{"formula": "K2Bi2Ta2WO12", "sg": "Pc", "xc": "r²SCAN", "V/N [Å³/atom]": 13}
{"formula": "cesium lithium molybdate", "sg": "P3", "xc": "r2SCAN+U", "V/N [Å³/atom]": 20}
{"formula": "Li3AgTe4", "sg": "Pnma", "xc": "r2SCAN+rVV10", "V/N [Å³/atom]": 26}
{"formula": "ThGeTe4", "sg": "Cmc21", "xc": "r2SCAN+D4", "V/N [Å³/atom]": 34}
{"formula": "ilmenite-type magnesium metastannate", "xc": "vdW-DF3-opt2", "V/N [Å³/atom]": 11}
{"formula": "niobium pentoxide", "sg": "P2", "xc": "HSE06", "V/N [Å³/atom]": 12, "expt.": "Nb2O5 (C2/c): volume = 11.91 Å³/atom (diffraction)"}
{"formula": "Ga4GeS4", "sg": "Cc", "xc": "r2SCAN+rVV10", "V/N [Å³/atom]": 22}
{"formula": "Ba3SnN", "sg": "Pm-3m", "xc": "r²SCAN", "V/N [Å³/atom]": 34}
{"formula": "CaZnSb2", "sg": "P4/nmm", "xc": "r2SCAN+rVV10", "V/N [Å³/atom]": 25}
{"formula": "Sr2LaH7", "sg": "Immm", "xc": "r2SCAN+rVV10", "V/N [Å³/atom]": 14}
{"formula": "TiNb2", "sg": "P-3m1", "xc": "r²SCAN", "V/N [Å³/atom]": 18}
{"formula": "Ca2PtCuP2", "sg": "P-6m2", "xc": "r2SCAN+rVV10", "V/N [Å³/atom]": 19}
{"formula": "Tl5BiGe2I12", "sg": "R3", "xc": "optB86b-vdW", "V/N [Å³/atom]": 41}
{"formula": "SrMg2Cl6", "sg": "P-31m", "xc": "r2SCAN+rVV10", "V/N [Å³/atom]": 25}
{"formula": "ordered Sr0.75Ca0.25F2", "sg": "Pm-3m", "xc": "r²SCAN", "V/N [Å³/atom]": 15}
{"formula": "Zr2InC MAX phase", "sg": "P63/mmc", "xc": "PBEsol", "V/N [Å³/atom]": 18}